DFT results

PW91 predicts that Bi-I (remark: doubtful) has an electronic density of states near the Fermi level (within about 0.4 eV) of 0.181 states/eV per atom. revPBE gives SrLa2Cu2O6 (space group I4/mmm) (-3% uniaxial strain along [100]) an electronic density of states near the Fermi level (within about 0.4 eV) of 0.160 states/eV per atom. AM05 predicts that BaNb3O9Sr2 (space group P-3m1, No. 164) has an electronic density of states near the Fermi level (within about 0.4 eV) of 0.237 states/eV per atom, a G_H of 95.85 GPa, a polycrystalline Young's modulus (Hill) of 245.6 GPa, a C11 of 310.4 GPa, a C12 of 116.1 GPa and a C13 of 137.0 GPa. LDA predicts that Nb2SSe3 (space group P-6m2, No. 187) (+1.5% biaxial strain in the (0001) plane, other dimensions held) (remark: doubtful) has an electronic density of states near the Fermi level (within about 0.4 eV) of 0.723 states/eV per atom. PW91 gives CsRbOs4O12 (space group I-4m2) (-3% biaxial strain in the (001) plane) an electronic density of states near the Fermi level (within about 0.4 eV) of 0.498 states/eV per atom. PBE gives Co2Rh (space group P-6m2, No. 187) (-2% uniaxial strain along [0001]) an electronic density of states near the Fermi level (within about 0.4 eV) of 1.145 states/eV per atom, a spin polarisation of the electronic states near the Fermi level of -26.52 %, a largest on-site spin moment of 1.913 μB and a σ_uniaxial (tensile > 0) of -7.023 GPa. PBE gives BiInTe (space group P3m1, No. 156) an electronic density of states near the Fermi level (within about 0.4 eV) of 0.514 states/eV per atom. r2SCAN predicts that TaC (space group R3m) has an electronic density of states near the Fermi level (within about 0.4 eV) of 0.377 states/eV per atom. optB86b-vdW predicts that Ti2Mo2SeTe7 (space group P3m1) (-2.4% biaxial strain in the (0001) plane) has an electronic density of states near the Fermi level (within about 0.4 eV) of 0.576 states/eV per atom. PBEsol gives hcp Ni (space group P63/mmc) (spins ferromagnetic) an electronic density of states near the Fermi level (within about 0.4 eV) of 1.658 states/eV per atom, a spin polarisation of the electronic states near the Fermi level of -70.11 % and a largest on-site spin moment of 0.643 μB. Measurements on Ni (Fm-3m) find an ordered moment of 0.6 μB (for Ni, reduced to saturation at 0 K). PBEsol predicts that Li4Fe3NiO8 (space group R-3m) (-1.2% biaxial strain in the (0001) plane) (remark: doubtful) has an electronic density of states near the Fermi level (within about 0.4 eV) of 0.631 states/eV per atom, a spin polarisation of the electronic states near the Fermi level of -59.49 % and a strain-induced change in total energy of 2.524 meV/atom. LDA predicts that Ga3In5Ir4 (space group P-43m, No. 215) (remark: doubtful) has an electronic density of states near the Fermi level (within about 0.4 eV) of 0.464 states/eV per atom. r2SCAN predicts that Sb2Ta (space group C2/m, No. 12) has an electronic density of states near the Fermi level (within about 0.4 eV) of 0.170 states/eV per atom. PBE gives Al10NbW (space group P312, No. 149) (remark: doubtful) an electronic density of states near the Fermi level (within about 0.4 eV) of 0.293 states/eV per atom. PBEsol gives Fe2Ni9Pt (space group Cmmm, No. 65) (+0.8% uniaxial strain along [100]) an electronic density of states near the Fermi level (within about 0.4 eV) of 1.097 states/eV per atom, a spin polarisation of the electronic states near the Fermi level of -50.37 %, a largest on-site spin moment of 2.820 μB, a strain-induced change in total energy of 0.477 meV/atom and a σ_uniaxial (tensile > 0) of 2.039 GPa. PBE predicts that BC5Hf3Ta3 (space group Cm, No. 8) (-1.6% biaxial strain in the (001) plane) has an electronic density of states near the Fermi level (within about 0.4 eV) of 0.264 states/eV per atom. WC predicts that RuCo2NiSi8 (space group P2/m) has an electronic density of states near the Fermi level (within about 0.4 eV) of 0.361 states/eV per atom. rVV10 predicts that AuInS (space group Pma2, No. 28) has an electronic density of states near the Fermi level (within about 0.4 eV) of 0.153 states/eV per atom. PBEsol gives Cr2MoN4W (space group P3m1, No. 156) (P3m1 order with 9% unlike pairs) an electronic density of states near the Fermi level (within about 0.4 eV) of 0.577 states/eV per atom. SCAN gives HfMoO8V2 (space group Cmmm, No. 65) an electronic density of states near the Fermi level (within about 0.4 eV) of 0.353 states/eV per atom, a spin polarisation of the electronic states near the Fermi level of 99.76 % and a largest on-site spin moment of 1.430 μB. PBE gives W5Mo2C7 (space group Cm) an electronic density of states near the Fermi level (within about 0.4 eV) of 0.177 states/eV per atom. r2SCAN predicts that AlCo6Ir2Ta3 (space group Cm, No. 8) (at 12 GPa) has an electronic density of states near the Fermi level (within about 0.4 eV) of 1.000 states/eV per atom. PBE gives ReTe2 (space group Pa-3, No. 205) (remark: doubtful) an electronic density of states near the Fermi level (within about 0.4 eV) of 1.036 states/eV per atom. r2SCAN predicts that TeTl (space group I4/mcm, No. 140) (remark: doubtful) has an electronic density of states near the Fermi level (within about 0.4 eV) of 0.225 states/eV per atom. PBE gives FeSb3 (space group Im-3) an electronic density of states near the Fermi level (within about 0.4 eV) of 0.684 states/eV per atom, a spin polarisation of the electronic states near the Fermi level of -70.92 % and a largest on-site spin moment of 1.070 μB. r2SCAN gives Ge3NiRu5Si3 (space group Imm2, No. 44) (+2.4% uniaxial strain along [010]) an electronic density of states near the Fermi level (within about 0.4 eV) of 0.392 states/eV per atom, a strain-induced change in total energy of 3.821 meV/atom and a σ_uniaxial (tensile > 0) of 3.849 GPa. PBE predicts that Ge3Pt7Si5V (space group Pm, No. 6) has an electronic density of states near the Fermi level (within about 0.4 eV) of 0.416 states/eV per atom. MS2 predicts that rock-salt NZr (space group Fm-3m, No. 225) has an electronic density of states near the Fermi level (within about 0.4 eV) of 0.315 states/eV per atom. revTPSS predicts that N3Nb2Ta (space group P-6m2, No. 187) (on the lattice of Nb2VN3) has an electronic density of states near the Fermi level (within about 0.4 eV) of 0.124 states/eV per atom. AM05 gives Ge8NbV2W (space group Pmmm, No. 47) an electronic density of states near the Fermi level (within about 0.4 eV) of 0.370 states/eV per atom. PBE predicts that Al10NbTi2W3 (space group P4mm, No. 99) (-1.5% biaxial strain in the (110) plane) has an electronic density of states near the Fermi level (within about 0.4 eV) of 0.477 states/eV per atom. WC predicts that TiMo2NbO8 (space group Cmm2) (on the lattice of TiV2NbO8) has an electronic density of states near the Fermi level (within about 0.4 eV) of 0.393 states/eV per atom.